Simulation summary

Task: estimate the HSE06 result for chalcopyrite ZnSnP₂ (I4̄2d) (at 3 GPa).
Answer: calculated VBM–CBM gap 1.92 eV
As measured, ZnSnP2 (chalcopyrite, I-42d) at ambient pressure has a band gap of 1.66 eV (at Γ).

Q: What does HSE12s give for ZrAgGa (Amm2)?
A: The calculated VBM–CBM gap is 0.00 eV.

Q: What does HSE06 give for Sr₂GeO₄ (I4/mmm)?
A: The calculated VBM–CBM gap is 4.64 eV.

Task: estimate the DD-r²SCANH result for ScGaAl2N4 (P2/m).
Answer: calculated VBM–CBM gap 3.19 eV

Q: What does rSCAN give for Nb₂C (P3̄m1) (-1.2% uniaxial strain along [0001])?
A: The calculated VBM–CBM gap is 0.00 eV.
In the lab, unstrained NbC0.5 (alloy, orthorhombic) shows a band gap of 0 eV (a metal, no gap).

Q: What does rev-vdW-DF2 give for Cd₄SSe₂Te (R3m) (-2% biaxial strain in the (10-10) plane)?
A: The calculated VBM–CBM gap is 0.00 eV.

Task: estimate the PBEsol+SOC result for Pr₂Sn₂O₅S₂ (I4/mmm).
Answer: calculated VBM–CBM gap 0.00 eV

Task: estimate the MS-B86bl result for β-GaS (P63/mmc).
Answer: calculated VBM–CBM gap 1.92 eV
Experimentally, it has a band gap of 2.5 eV.

Q: What does r²SCANh give for LiNbO3-type ZnGeO3 (R3c)?
A: The calculated VBM–CBM gap is 3.47 eV.

Task: estimate the MN15-L result for Mg₃BN₃ (P4/mmm).
Answer: calculated VBM–CBM gap 0.53 eV

Q: What does HSE06 give for Ba₄Li₃AgAs₄ (Imm2)?
A: The calculated VBM–CBM gap is 1.31 eV.

Task: estimate the HSE06 result for Au2ZnSiTe4 (I-4).
Answer: calculated VBM–CBM gap 0.64 eV

Task: estimate the r2SCAN result for MnGa4 (Im-3m) (+2% biaxial strain in the (001) plane, other dimensions held).
Answer: calculated VBM–CBM gap 0.00 eV
As measured, unstrained MnGa4 (Im-3m) has a band gap of 0 eV (a metal, no gap).

Q: What does TASK give for ScTaN2O (Fmm2)?
A: The calculated VBM–CBM gap is 2.21 eV.

Task: estimate the LDA result for Ca₄Mn₄Sn₃Ge (I4mm) (remark: not the ground state).
Answer: calculated VBM–CBM gap 0.00 eV

Task: estimate the HSE06 result for Ga₃AlN₃Sb (P3m1).
Answer: calculated VBM–CBM gap 0.00 eV

Q: What does r2SCAN give for NaLiSn₂I₆ (R3)?
A: The calculated VBM–CBM gap is 1.95 eV.

Q: What does HSE06 give for VNb2C2 (R-3m)?
A: The calculated VBM–CBM gap is 0.00 eV.

Q: What does WC give for PbZnSSe (P6₃mc) (at 3 GPa)?
A: The calculated VBM–CBM gap is 0.36 eV.

Q: What does HISS give for CsPbTlCl6 (P312)?
A: The calculated VBM–CBM gap is 3.49 eV.

Task: estimate the DD-PBE0 result for GaP (P4₂/mnm).
Answer: calculated VBM–CBM gap 1.78 eV
Experiment gives GaP (phase not stated) a band gap of 2.25 eV (300 K, thermal band gap).

Task: estimate the mBJ result for MgIn₂SeSTe₂ (P1).
Answer: calculated VBM–CBM gap 1.93 eV

Task: estimate the r2SCAN result for BaTe₃ (C2/m).
Answer: calculated VBM–CBM gap 0.00 eV

Task: estimate the LDA (VWN) result for ZrZnGe2 (P4/nmm).
Answer: calculated VBM–CBM gap 0.00 eV

Task: estimate the HSE06 result for ordered Cs₀.₂₅K₀.₇₅H (I4/mmm) (at 4.5 GPa).
Answer: calculated VBM–CBM gap 3.21 eV

Q: What does HSE06 give for Sn₂Zn₃SeTe₄ (R3̄m)?
A: The calculated VBM–CBM gap is 0.00 eV.

Task: estimate the HSEsol+SOC result for W₂MoC₂Si (Cm).
Answer: calculated VBM–CBM gap 0.00 eV

Task: estimate the DD-RSH-CAM result for ScIn2N3 (P3m1) (-1% biaxial strain in the (0001) plane).
Answer: calculated VBM–CBM gap 1.60 eV

Q: What does HSE06 give for SrCu2O2 (I41/amd)?
A: The calculated VBM–CBM gap is 3.19 eV.
In experiments on it, the band gap is 3.3 eV (298 K).

Task: estimate the HSE06 result for Au₂AsPSe₈ (C2).
Answer: calculated VBM–CBM gap 1.08 eV

Q: What does PBEsol give for SrPtCuZn (R3m) (+2.4% uniaxial strain along [1-100], other dimensions held)?
A: The calculated VBM–CBM gap is 0.00 eV.

Q: What does HSE06 give for AgGa3P2Se2 (P-4m2)?
A: The calculated VBM–CBM gap is 1.64 eV.